{"formula": "PtNi3Co2Fe2", "sg": "No. 107", "xc": "DFT-PBEsol", "density of states within about 0.4 eV of the Fermi level [states/eV per atom]": 1.108, "spin polarisation near the Fermi level [%]": -45.37, "largest spin moment on one atom [μB]": 2.595, "energy of mixing from FeCoNi2 and FeCoPt2 in the P4mm structure [meV/atom]": -14.26}
{"formula": "HfSeTe", "sg": "No. 187", "case": "under -0.5% of biaxial strain in the (0001) plane", "xc": "DFT (LDA)", "density of states within about 0.4 eV of the Fermi level [states/eV per atom]": 0.466}
{"formula": "W2GeSi3", "sg": "Cmmm", "xc": "r2SCAN+D3(BJ)+SOC", "density of states within about 0.4 eV of the Fermi level [states/eV per atom]": 0.130}
{"formula": "Sn2Co3S2", "sg": "No. 166", "xc": "DFT-r2SCAN", "density of states within about 0.4 eV of the Fermi level [states/eV per atom]": 0.355, "spin polarisation near the Fermi level [%]": 57.96, "largest spin moment on one atom [μB]": 0.413, "measured": "ordered moment = 0.33 μB (rhombohedral shandite, single crystal, for Co, 10 K, SQUID hysteresis loop)"}
{"formula": "Hf4SiCN2", "sg": "No. 12", "case": "neutral Si antisite on the N site, 24-atom cell", "xc": "DFT-PBE", "density of states within about 0.4 eV of the Fermi level [states/eV per atom]": 0.352}
{"formula": "Cu2As", "sg": "No. 129", "case": "P on the As site, 25% P", "xc": "revPBE", "density of states within about 0.4 eV of the Fermi level [states/eV per atom]": 0.316}
{"formula": "ζ′-SnAu5", "sg": "No. 155", "case": "Al on the Sn site, 1 in 4", "xc": "DFT-PBE", "remark": "doubtful", "density of states within about 0.4 eV of the Fermi level [states/eV per atom]": 0.281}
{"formula": "WTaS2Se2", "sg": "No. 187", "case": "As on the S site, 12.5% As", "xc": "PBE+D3(BJ)", "density of states within about 0.4 eV of the Fermi level [states/eV per atom]": 0.415}
{"formula": "Bi6Pd4PtRu", "sg": "No. 148", "xc": "DFT-PBE", "density of states within about 0.4 eV of the Fermi level [states/eV per atom]": 0.546}
{"formula": "WSiGe", "sg": "No. 65", "xc": "DFT (LDA)", "density of states within about 0.4 eV of the Fermi level [states/eV per atom]": 0.198}
{"formula": "Ru2TiWO8", "sg": "No. 35", "case": "F on the O site (site 1 of 4), 12.5% F", "xc": "DFT-PBE", "remark": "doubtful: the average over energy may be far from the value at the Fermi level itself, and can even change the other way", "density of states within about 0.4 eV of the Fermi level [states/eV per atom]": 0.318}
{"formula": "TiSiGe", "sg": "No. 22", "case": "Nb on the Ti site (next to 4 Ge and 6 Si), 25% Nb", "xc": "DFT-PBEsol", "density of states within about 0.4 eV of the Fermi level [states/eV per atom]": 0.294}
{"formula": "Zr3Hf2N5", "sg": "No. 12", "case": "neutral interstitial H atom, 30-atom cell", "xc": "DFT-PBE", "density of states within about 0.4 eV of the Fermi level [states/eV per atom]": 0.307}
{"formula": "GeSi3C3Sn", "sg": "No. 156", "xc": "PBE+D3(BJ)", "density of states within about 0.4 eV of the Fermi level [states/eV per atom]": 0.147}
{"formula": "δ-MoN", "sg": "No. 186", "case": "Ru on the Mo site (site 2 of 2), 1 in 16", "xc": "DFT-PBE", "density of states within about 0.4 eV of the Fermi level [states/eV per atom]": 0.404}
{"formula": "CuO", "sg": "No. 186", "case": "B on the Cu site (site 3 of 3), 1 in 18", "xc": "DFT (LDA)", "density of states within about 0.4 eV of the Fermi level [states/eV per atom]": 1.022, "spin polarisation near the Fermi level [%]": -0.78, "net spin moment of the cell [μB]": 0.311, "largest spin moment on one atom [μB]": 0.032}
{"formula": "CrB-type CaSi", "xc": "DFT-PBE", "remark": "doubtful: the average over energy may be far from the value at the Fermi level itself, and can even change the other way", "density of states within about 0.4 eV of the Fermi level [states/eV per atom]": 0.417}
{"formula": "TaNb4CN4", "sg": "P3m1", "case": "neutral B interstitial, 40-atom cell", "xc": "DFT-PBE", "density of states within about 0.4 eV of the Fermi level [states/eV per atom]": 0.162}
{"formula": "HfTeH2", "sg": "P4/mmm", "xc": "revTPSS", "density of states within about 0.4 eV of the Fermi level [states/eV per atom]": 0.347}
{"formula": "NbSSe", "sg": "P-6m2", "case": "Ta substituting for Nb (next to 6 S), 1 in 8", "xc": "PBE+D3(BJ)", "remark": "doubtful", "density of states within about 0.4 eV of the Fermi level [states/eV per atom]": 0.684}
{"formula": "GeSiC", "sg": "No. 156", "case": "neutral Si-site vacancy (3-fold site), 24-atom cell", "xc": "DFT-PBEsol", "density of states within about 0.4 eV of the Fermi level [states/eV per atom]": 0.149}
{"formula": "Al6Ni5Rh", "sg": "No. 123", "xc": "DFT-PBEsol", "density of states within about 0.4 eV of the Fermi level [states/eV per atom]": 0.406}
{"formula": "anti-ThCr2Si2-type BiLa2O2", "xc": "DFT-PBEsol", "density of states within about 0.4 eV of the Fermi level [states/eV per atom]": 0.171}
{"formula": "Ti2Na2Sb2O", "sg": "No. 139", "case": "neutral Na antisite on the Ti site, 35-atom cell", "xc": "DFT (LDA)", "density of states within about 0.4 eV of the Fermi level [states/eV per atom]": 0.411}
{"formula": "Sn4AuPd6Ag", "sg": "No. 164", "case": "neutral Sn-site vacancy (next to 3 Au and 8 Pd), 36-atom cell", "xc": "DFT-r2SCAN", "density of states within about 0.4 eV of the Fermi level [states/eV per atom]": 0.402}
{"formula": "CdSr3Ge4Si", "sg": "No. 8", "xc": "DFT (LDA)", "density of states within about 0.4 eV of the Fermi level [states/eV per atom]": 0.267}
{"formula": "PtNi3GeSi3", "sg": "Pm", "case": "Pd substituting for Ni (next to 2 Ge, 4 Ni and 4 Si), 8.33% Pd", "xc": "WC", "density of states within about 0.4 eV of the Fermi level [states/eV per atom]": 0.298}
{"formula": "MoW3Si8", "sg": "No. 65", "xc": "DFT-PBE", "density of states within about 0.4 eV of the Fermi level [states/eV per atom]": 0.132}
{"formula": "L10 AuPd", "sg": "No. 123", "xc": "DFT-PBE", "remark": "doubtful", "density of states within about 0.4 eV of the Fermi level [states/eV per atom]": 0.742, "energy of mixing from Pd and Au in the Fm-3m structure [meV/atom]": -68.98}
{"formula": "Ti7TaSi8", "sg": "No. 47", "xc": "DFT-PBEsol", "density of states within about 0.4 eV of the Fermi level [states/eV per atom]": 0.594}
{"formula": "Ti3PtSi4", "sg": "Pm", "xc": "DFT-PBEsol", "density of states within about 0.4 eV of the Fermi level [states/eV per atom]": 0.607}
{"formula": "PdTa2S6", "sg": "No. 12", "case": "neutral Pd antisite on the Ta site, 27-atom cell", "xc": "DFT (LDA)", "density of states within about 0.4 eV of the Fermi level [states/eV per atom]": 0.216}